Computed values

Formula & Symmetry & System & Functional & Remark & Result & observed \\
\hline
SrAlNbO5 (strontium aluminum niobium oxide) & C2/c, #15 & neutral V_Al, 32-atom simulation cell & r2SCAN+D3(BJ)-ATM & - & total spin moment ms of the cell 3 Bohr magnetons; highest spin magnetic moment among all atomic sites 0.738 Bohr magnetons & - \\
PtCo2Ni2Al5 intermetallic & Cm, #8 & - & MACE-MPA-0 (machine-learned potential) & - & volume 12.4 Å^3/atom & - \\
RbAuSeS2 & C2/c, #15 & (001) face, 13.7 Å thick film & sX-LDA & - & calculated E_gap 2.20 eV & - \\
YSc4Ir5 & P4/mmm & - & DFT-HSE06 & - & calculated E_gap 0.00 eV & - \\
Ti3Ga intermetallic & Pm-3m, #221 & - & DFT-r2SCAN & - & volume 16.1 Å^3/atom & Ti3Ga (P63/mmc): volume = 16.54 Å³/atom (diffraction) \\
MnCoCuAl & F-43m & - & DFT-PBEsol & - & near-Fermi-level density of states (DOS, window half-width ≈ 0.4 eV) 0.738 states/eV per atom; DOS spin polarization near EF -15.74 %; highest spin magnetic moment among all atomic sites 3.007 Bohr magnetons; energy of mixing ΔE_mix (reference states: MnCo2Al and MnCu2Al, both in space group Fm-3m) 57.79 meV/atom & - \\
In4Ga3Sb7 (indium gallium antimonide) & R3, #146 & neutral V_Sb (site 1 of 3), 28-atom simulation cell & r2SCAN+D3(BJ) & doubtful & total spin moment ms of the cell 0.250 Bohr magnetons; highest spin magnetic moment among all atomic sites 0.040 Bohr magnetons & - \\
Y5Zn2Bi intermetallic & I4/mcm, #140 & neutral V_Y (12-fold site), 32 atoms per supercell, pure elements as reference & DFT-r2SCAN & - & formation energy E_f 2.10 eV & - \\
Ba2AgIn7 intermetallic & P-4m2, #115 & neutral V_In (site 1 of 5), 30-atom simulation cell & SOGGA & - & near-Fermi-level density of states (DOS, window half-width ≈ 0.4 eV) 0.447 states/eV per atom & - \\
MgCoSn intermetallic & P4/nmm, #129 & - & MACE-MPA-0 (machine-learned potential) & - & c44 4.34 GPa; Voigt-Reuss-Hill Poisson ratio ν_VRH 0.381 & - \\
ScCoFeGe2 (scandium cobalt iron germanide) & I-4m2, #119 & (100) face, 7.7 Å thick film & DFT-HSE06 & - & calculated E_gap 0.00 eV & - \\
MgHfZn11 intermetallic & P-1, #2 & Al_Zn (next to 10 Zn), 1 in every 22 substituted & DFT-PBEsol & - & ΔE_sub 0.17 eV & - \\